Computed values

According to LDA, β-Ag2Te (P21/c) has a heat of formation of 0.0 eV/atom. When Ag2Te (P21/c) is measured, the formation enthalpy is -36 kJ/mol (monoclinic, 298 K).
At the PBE0 level, B1 magnesium sulphide shows a heat of formation of -1.6 eV/atom. In the lab, it shows a formation enthalpy of -346 kJ/mol, or -1.793 eV/atom (298.15 K).
According to BLYP, lacunar spinel GaV4Se8 (F-43m) has a heat of formation of -0.7 eV/atom.
At the PBE level, L12 ErPt₃ shows a heat of formation of -1.0 eV/atom. Experimentally, ErPt3 (Pm-3m) has a formation enthalpy of -374.4 kJ/mol, or -0.9701 eV/atom (powder, direct synthesis calorimetry).